Simulation summary

Compound; Symmetry; System; Functional; Computed band gap [eV]; experimental value
Al₃Cu; C2/c; -; r2SCAN+SOC; 0.0; -
CdSnPAs; I212121; -2% biaxial strain in the (100) plane; HISS; 1.2; -
Pb₄Sb₂O; I4/mmm; -; HSE06; 0.0; -
YMg₅; Cmmm; [001], [100] shear strain component = +1.2%; HSE12s; 0.0; -
NiCuBa₂O₄; C2/m; biaxial ε∥ = -2%, (001) plane; GW (G0W0 from r2SCAN); 2.1; -
Cu₂PS₄; I4̄2m; biaxial ε∥ = +2.4%, (001) plane; HSE06; 0.0; -
Ga₂BP₃; P3m1; +2.4% uniaxial strain parallel to [0001]; HSE06; 1.5; -
MgGeO₃ ilmenite; -; -; DD-RSH-CAM; 7.3; MgGeO3 (Pbca): optical gap = 5.68 eV (polycrystal, 295 K, diffuse reflectance)
VHf₃Si₄; Pmmm; -; MN15-L; 0.0; -
AlB2-type NbB₂; P6/mmm; biaxial ε∥ = +1.6%, (101̄0) plane; PBEsol; 0.0; unstrained NbB2 (AlB2 type, P6/mmm): band gap = 0 eV (a metal, no gap)
MoFeCoPb; F-43m; -; r2SCAN; 0.0; -
SnGaZn₂Zr₂; P6̄m2; lattice fixed to that of Zr₂Zn₂GaAl; HSEsol; 0.0; -
Sn₂PtHfS₈; C2/m; -; DD-r2SCANH; 1.7; -
BeTe; F-43m; +2.25% shear strain between [110] and [001]; HSE06; 2.6; unstrained BeTe (zinc blende, F-43m): band gap = 2.8 eV (300 K, indirect, optical reflection)
Al₂Te₅; I4/m; -; HSE06; 1.8; -
Ga₄BAs₅; I4̄m2; +2% strain along the [100] axis, no transverse cell relaxation; optB88-vdW; 0.2; -
GaBNP; P3m1; -; WC; 0.4; -
BaCd2Sb; P4mm; on the lattice of BaIn2Sb; HISS; 0.0; -
Ni₂ZrZn; P4/mmm; -; PBEsol; 0.0; -
Al₃GaIn₂Sb₆; C222; -; SOGGA11-X; 2.6; -
GaNaO₂; R3̄m; -; MS2; 1.4; -
NaCdTeI; R3m; -; PBEsol0; 2.6; -
ZnCN2; R-3m; -0.8% biaxial strain in the (11-20) plane; r2SCAN; 2.5; unstrained ZnCN2 (I-42d): band gap = 4.32 eV (indirect gap)
PtV₃Hf₂; R3̄m; -0.75% uniaxial strain parallel to [0001]; LDA; 0.0; -